First-principles data

LuBiCl₆ (space group Amm2) by DFT-r2SCAN → net magnetization 0.00 μ_B/atom
SiB4As3 (space group I-42m), spin-orbit: if heavy by phonons alone in r2SCAN, at 300 K → resistivity due to phonon scattering at room temperature, calculated with the r2SCAN functional and any correction for spin-orbit interaction 12.35 uOhm cm, r2SCAN electron mean free path at room temperature, including any spin-orbit correction 15.0 nm
K2FeO4 (space group Pnma), compare: mixture by RPBE → RPBE equilibrium volume 19.33 A^3/atom, RPBE formation energy -1.390 eV atom⁻¹, maximum local magnetic moment (RPBE) 1.19 μB [experiment: formation enthalpy = -1027 kJ/mol, or -1.521 eV/atom]
rocksalt PbSe (space group Fm3̄m) by DFT-HSE06 → calculated smallest valence-to-conduction band separation at the same k-point 0.72 eV [experiment: smallest direct gap = 0.29 eV (rocksalt, 300 K, direct)]
B2 NiAl by DFT-r2SCAN → electrical resistivity due to phonon scattering at room temperature in the direction of highest conductivity, calculated with r²SCAN 5.48 uOhm cm, resistivity ratio of the least conductive to the most conductive direction at the r2SCAN level 1.00, electrical resistivity due to phonon scattering at 77 K, calculated with Ziman's formula and the r2SCAN functional 0.76 uOhm cm, r2SCAN phonon-limited TCR at room temperature 0.373 % per K, r2SCAN Drude scattering time τ at room temperature 16.8 fs, plasma energy ħω_p (r2SCAN) 7.30 eV
Mg2ZnF6 (space group P42/mnm) by DFT-r2SCAN → E_f -3.42 eV atom⁻¹
Lu₃Ga₃Mo₂O₁₂ (space group Ia3̄d) by r2SCAN+U → volume per atom 11.9 A^3/atom
Ag₂BeSnS₄ (space group I4̄), bands: hse06, direction: fastest, kelvin: 300, field: 100, length: 50 by ensemble Monte Carlo (on r2SCAN's valleys corrected by HSE06) → transient electron drift velocity averaged over the initial 50 nm at 100 kV/cm 1.97 10⁷ cm/s, μ_e along the field (Monte Carlo) 520 cm²/Vs
zinc-blende MgSe (space group F-43m), temperature: 300 by DFT-HSE06 → BTE-predicted c-direction phonon thermal conductivity κ_ph at room temperature in HSE06 25.59 W/m-K
Ba₂Ge (space group Pnma) by DFT-HSE06 → calculated E_g 0.31 eV
Pt₂TiO₆ (space group Pmn2₁) by r2SCAN+U → rigidity modulus 104 GPa, Young's modulus of elasticity 273 GPa
Sc₄Hf₃Ge₂N₁₀ (space group P3̄m1) by DFT-r2SCAN → volume per atom 11.7 A^3/atom
KF (space group P6₃/mmc) by DFT-HSE06 → calculated smallest valence-to-conduction band separation at the same k-point 8.02 eV [experiment: KF (Fm-3m): band gap = 11.0 eV]
CsCuTe₂SeS (space group P2₁2₁2₁) by DFT-r2SCAN → net magnetization 0.00 μ_B/atom
ordered W₀.₈₁₂₅Mo₀.₁₈₇₅ (space group Amm2) by DFT-r2SCAN → rigidity modulus 156 GPa, Young's modulus of elasticity 400 GPa
W₂IrAl₂ (space group I4/mmm) by DFT-r2SCAN → rigidity modulus 100 GPa, Young's modulus of elasticity 261 GPa
Li3UF6 (space group C2/m) by r2SCAN+U → rigidity modulus 34 GPa, Young's modulus of elasticity 89 GPa
ZnSiF₆ (space group R3̄), temperature: 300 by Boltzmann equation in the hybrid HSE06 → average lattice thermal conductivity at room temperature (HSE06) 3.3 W/m-K, LTC in the most thermally resistive direction at room temperature from the phonon Boltzmann equation at the HSE06 level 2.89 W/m-K, HSE06 Boltzmann-transport lattice thermal conductivity anisotropy (highest/lowest direction) at room temperature 1.38, mean relative phonon linewidth at room temperature (BTE, HSE06) 2.91 %, coherence fraction κ_C/κ_L at room temperature (HSE06, BTE) 7.98 %
InGeSiP (space group Cc) by r2SCAN+rVV10 → net magnetization 0.00 μ_B/atom
half-Heusler ZrNiGe (space group F4̄3m) by DFT-HSE06 → n-type Fermi surface complexity factor N_v*K* from HSE06 5.5, smallest principal electron effective mass (HSE06) 0.50 m₀, HSE06 conduction-band effective mass in the heavy-mass direction 0.50 m₀, smallest HSE06-calculated vertical energy difference between the electron band and the next band near the CB edge 1.82 eV, assured electron complexity factor (HSE06) 5.5, assured HSE06 electron DOS effective mass 1.57 m₀
Cs2TlSb7 (space group P-1), (1-20) surface by r2SCAN+rVV10 → E_surf 0.20 J/m²
Ge₅As₄P₂₅ (space group C2) by DFT-HSE06 → calculated smallest valence-to-conduction band separation at the same k-point 0.85 eV, calculated band gap including spin-orbit coupling 0.85 eV
Zn₃(PO₄)₂ (space group P2₁/c) by DFT-r2SCAN → mass per unit volume 4.40 g cm⁻³, ΔE vs. competing phases 17 meV per atom [experiment: Zn3(PO4)2 (monoclinic): density = 4 g/cm³ (288 K)]
Ba₃Pr₄P₅ (space group P3̄m1) by r2SCAN+rVV10 → maximum zone-center phonon frequency without the nonanalytic correction 286 cm-1, wavenumber of the softest optical phonon -7 cm-1
ScOBr (space group Pnma) by r2SCAN+rVV10 → volume per atom 21.4 A^3/atom [experiment: ScOBr (Pmmn): volume = 20.36 Å³/atom (293 K, diffraction)]
LiSc₂Zn₄Al (space group P4/mmm) by DFT-r2SCAN → electrical resistivity due to phonon scattering at room temperature in the direction of highest conductivity, calculated with r²SCAN 13.03 uOhm cm, resistivity ratio of the least conductive to the most conductive direction at the r2SCAN level 1.20, electrical resistivity due to phonon scattering at 77 K, calculated with Ziman's formula and the r2SCAN functional 2.45 uOhm cm, r2SCAN phonon-limited TCR at room temperature 0.363 % per K, r2SCAN Drude scattering time τ at room temperature 12.7 fs, plasma energy ħω_p (r2SCAN) 5.13 eV
SbSiTe₃ (space group R3̄), temperature: 600, bands: hse06, carriers: holes, doping: 19 by AMSET without the carriers' screening of phonons (r2SCAN's bands fitted to HSE06's, with spin-orbit coupling) → hole mobility at 600 K (AMSET) 17 cm²/Vs, AMSET hole mobility along the second-best axis at 600 K 17 cm²/Vs, ratio of POP to total scattering rate for holes in the pristine crystal at T = 600 K 88 %, polar optical phonon scattering rate of holes in the pure crystal at 600 K 133.4 per ps, hole drift mobility μ computed using AMSET at a carrier density of 10¹⁹ cm⁻³ and 600 K 16 cm²/Vs, hole conductivity σ_p from AMSET (10¹⁹ holes/cm³, 600 K) 25 S/cm
KCaWReO₈ (space group I4₁/a) by DFT-r2SCAN → bulk modulus B_0 42 GPa
ordered Mg₀.₇₅Zn₀.₂₅O (space group Pm3̄m) by the Bethe-Salpeter equation (on r2SCAN's bands) → Bethe-Salpeter binding energy E_b of the first singlet exciton 0.335 eV, singlet–triplet exchange splitting of the lowest exciton 34.0 meV, f_osc (first bright exciton, optimal polarization) 2.8 per nm³, total oscillator strength per unit volume of the lowest-energy bright exciton 2.76 per nm³, E(first non-dark singlet) − E(S_1) 0.000 meV, splitting between the lowest singlet and the lowest bright exciton 0.000 meV
TbB₂C (space group Pbam) by DFT-r2SCAN → electrical resistivity of a square nanowire 8 nm wide at room temperature (r2SCAN) 41.1 uOhm cm
NbMnFeCo (space group F4̄3m) by DFT-r2SCAN → bulk modulus B_0 191 GPa
CaLa2Bi2HfO4 (space group Amm2) by r2SCAN, from the optical spectrum → plasma frequency ω_p of the free electrons 4.41 eV